[r2SCAN] C40 TiSi2 (P6222): bulk elastic modulus = 151 GPa; vs experiment: TiSi2 (Fddd): bulk modulus = 148.9 GPa (single crystal, Hill average of Nakamura's measured elastic constants)
[r2SCAN] Ti2Sr2O5 (No. 123): bulk elastic modulus = 158 GPa
[r2SCAN] Pd5SbTe4 (No. 166): bulk elastic modulus = 105 GPa
[r2SCAN] MoTiHfC3 (No. 164): bulk elastic modulus = 289 GPa
[r2SCAN] In4AsSe (P-3m1): bulk elastic modulus = 39 GPa
[r2SCAN] RhGe2 (No. 225): bulk elastic modulus = 140 GPa
[r2SCAN+rVV10] Bi2AgMg2 (No. 12): bulk elastic modulus = 40 GPa
[r2SCAN] NiTiP (No. 62): bulk elastic modulus = 205 GPa